| crystal | space group | system | functional | remark | result | lab value |
|---|---|---|---|---|---|---|
| W6Mo | I4/mmm | - | SevenNet-l3i5 (machine-learned potential) | - | bulk modulus 314 GPa | - |
| ScTaS4 | P2/m | 2D sheet, thickness of 2 layers | HSE06+D3 | - | ionization potential 6.63 eV | - |
| In2GeS | I-42d | (110) surface plane, 8.5 Å slab | DFT (LDA) | - | ionization potential 4.96 eV | - |
| SrRh2As2 | P2_1/c | (100) surface plane, 8.4 Å slab | DFT-PBEsol | - | surface energy 0.92 J/m2 | - |
| Sc3GeS2 | P-3m1 | (11-20) surface, 7.4 Å film | DFT-HSE06 | - | density of states within about 0.2 eV of the Fermi level 0.367 states/eV per atom | - |
| MgLa2VO6 | R-3 | (11-20) surface plane, 11.1 Å slab | DFT-r2SCAN | - | ionization potential 4.08 eV | - |
| Sc2VIr5B2 | P4/mbm | substitutional Al impurity at the B site, 1/8 substitution | DFT-r2SCAN | - | lattice constant a 9.236 Å; lattice constant c 3.204 Å; mean distance from the doped site to its 6 nearest neighbours 2.418 Å; change in volume per atom 1.583 % | - |
| ZnSnSbBi | R3m | - | r2SCAN+SOC | doubtful: it includes the strain energy of another functional's geometry | formation energy 0.02 eV/atom | - |
| Zr2O | P-3m1 | (11-20) surface plane, 6.5 Å slab | DFT-r2SCAN | - | mean distance to the nearest neighbour 2.171 Å; distance between the film's outermost nuclei 4.735 Å; shortest distance between two atoms 2.138 Å | - |
| Al2Ge2O7 | P2_1/c | - | rigid-ion Morse (force field) | - | volume 11.3 Å³/atom | Al2Ge2O7 (C2/c): volume 11.39 Å³/atom (diffraction) |
| Cs2Mo3As3 | P-6m2 | - | DFT-r2SCAN | - | density of states within about 0.4 eV of the Fermi level 0.520 states/eV per atom | - |
| Ca3PdCu | P2_1/m | - | DFT-r2SCAN | - | shortest distance between two atoms 2.379 Å | - |
| MnCo2Ga4 | P4/mmm | neutral Mn vacancy, 28-atom cell | DFT-r2SCAN | doubtful: the run may have ended in a false, metastable or unconverged electronic or spin state | spin polarisation near the Fermi level -0.49 %; net spin moment of the cell 2.05 μB | - |
| Cd8S7Se | Pmm2 | substitutional Mn impurity at the Cd site (site 2 of 6), 1/16 substitution | DFT-HSE06 | - | calculated widest gap near the Fermi level 1.906 eV; calculated gap between filled and empty levels 1.906 eV; net spin moment of the cell 5 μB; largest spin moment on one atom 4.493 μB | - |
| RhAuIn4 | - | (101) film, about 7 Å thick ({111} on the underlying cubic axes), with Ga for the outermost In | DFT-HSE06 | - | calculated band gap 0.00 eV | - |
| Rb2CaZnF6 | Fm-3m | substitutional Br impurity at the F site, 1/24 substitution | r2SCAN+D3(BJ) | doubtful: it includes the strain energy of another functional's geometry | substitution energy 3.59 eV | - |
| VMoNbS6 | Cm | - | rVV10 | - | density of states within about 0.2 eV of the Fermi level 0.459 states/eV per atom; shear modulus (Hill average) 30.96 GPa; Young's modulus (Hill average) 78.00 GPa; Poisson's ratio (Hill average) 0.260 | - |
| ZrSeTe | - | neutral Zr-site vacancy in a sheet, pure-element reservoirs, 36-atom supercell | PET-OMAD-S (machine-learned potential) | - | formation energy 4.60 eV | - |
| HfZr2STe5 | Cm | 2D sheet, 1 ML | HSE03 | - | density of states within about 0.2 eV of the Fermi level 0.175 states/eV per atom | - |
| Mg3Ag2Ga4Al2 | P-3m1 | (10-10) surface, 7.6 Å film | r2SCAN+D4 | - | density of states within about 0.2 eV of the Fermi level 0.377 states/eV per atom | - |
| Cu2SiSeTe2 | Cmc2_1 | (010) surface plane, 10.5 Å slab | WC | doubtful: it includes the strain energy of another functional's geometry | surface energy 0.19 J/m2 | - |
| Eu2MgZnAl6 | C222 | - | DFT-PBEsol | - | magnetic moment 1.39 μB/atom | - |
| Ti5CrSi2 | P-4m2 | - | MACE-MPA-0 (machine-learned potential) | - | bulk modulus 172 GPa | - |
| CaCu2AlS4 | I-42m | neutral S antisite on the Al site, pure-element reservoirs, 32-atom supercell | PET-OMat-S (machine-learned potential) | - | formation energy 4.34 eV | - |
| ZrTi2Nb6 | C2/m | (100) surface plane, 9.6 Å slab | HSE12s+SOC | doubtful: it includes the strain energy of another functional's geometry | surface energy 2.57 J/m2 | - |
| Sb6S4Se2Te3 | Cm | 2D sheet, 1 ML | r2SCAN+D3(BJ) | - | mean distance to the nearest neighbour 2.769 Å; height between the outermost atoms 7.172 Å; lattice constant a 4.049 Å; lattice constant b 20.97 Å | - |
| Ta8PdIr23 | P4/mmm | - | DFT-HSE06 | - | density of states within about 0.4 eV of the Fermi level 0.245 states/eV per atom | - |
| Ag3GaAl2 | Pmmn | (010) surface, 13.1 Å film | DFT-PBEsol | - | surface energy 1.09 J/m2 | - |
| ScMo2Al4 | I4/mmm | (101) surface, 4.1 Å film | DFT-HSE06 | - | work function 4.50 eV | - |
| InGa2B2P5 | R3m | (11-20) surface, 7.3 Å film | DFT-HSE06 | - | surface energy 0.45 J/m2 | - |
| MgNiO3 | Pnma | (001) surface, 9.7 Å film | DFT-r2SCAN | - | ionization potential 6.32 eV | - |
| BaYPt2P2 | P-3m1 | neutral P interstitial, 24-atom cell | DFT-r2SCAN | - | largest shift of a host atom 1.341 Å | - |